Simulation summary

## PdAl2 (No. 225), +2.4% biaxial strain in the (001) plane
optB88-vdW results
volume per atom: 18.4 Å3/atom

## ZnAl2O4 spinel
rigid-ion Morse (force field) results
volume per atom: 9.3 Å3/atom
experiment: volume 9.44 Å³/atom (diffraction)

## K2GaH5 (No. 123)
N12 results
volume per atom: 15.2 Å3/atom

## Au3AgCu2 (No. 123)
PET-OMAD-S (machine-learned potential) results
volume per atom: 15.0 Å3/atom

## MoCu2 (No. 191)
DFT (r2SCAN) results
volume per atom: 12.8 Å3/atom

## CuAlCOCl4 (No. 2)
r2SCAN+D3(BJ) results
volume per atom: 22.9 Å3/atom
experiment: volume 24.41 Å³/atom (298 K, diffraction)

## NbO (No. 221)
BEEF-vdW results
volume per atom: 12.7 Å3/atom
experiment: volume 12.44 Å³/atom (diffraction)

## Pt7Ni (No. 225), +1% biaxial strain in the (001) plane
DFT (PBEsol) results
volume per atom: 14.7 Å3/atom